DFT (PBE) predicts that Mn5B2P in I4/mcm, tetragonal has a lattice parameter a of 5.505 angstrom and a c-axis lattice parameter of 10.28 angstrom. Experimentally, it has a = 5.533, c = 10.475 Å (295 K, X-ray powder diffraction).

DFT (PBEsol) gives RuCu2Co2 in I4/mmm an average DOS within approximately ±0.2 eV of the Fermi level of 0.993 states/eV per atom, a spin polarisation in the vicinity of the Fermi level of -33.83 % and a highest spin magnetic moment among all atomic sites of 1.522 μ_B.

PBEsol+SOC predicts that rock-salt zirconium mononitride (-1.2% biaxial strain parallel to (001)) has an average DOS within approximately ±0.2 eV of the Fermi level of 0.328 states/eV per atom and an average vF of 10.15 10⁵ m/s.

r2SCAN meta-GGA predicts that PdNi3Si2 in P-3m1, trigonal (pressure: 6 GPa) has an average DOS within approximately ±0.2 eV of the Fermi level of 0.508 states/eV per atom.

rVV10 predicts that Mn2AsBr in P3m1 (at 1 GPa) has a magnetic moment per atom of 0.00 μB per atom.

HSE03 predicts that ordered Mg0.875Zn0.125Se in Cmmm, orthorhombic has a calculated minimum vertical band gap of 1.993 eV.

HSE06 hybrid DFT predicts that a 2D sheet of GeSb2Te4 (GST124) has a calculated minimum vertical band gap of 0.722 eV.

DFT (PBE) predicts that CdCrTe2 in Cm, monoclinic (remark: not the ground state) has a magnetic moment per atom of 0.00 μB per atom.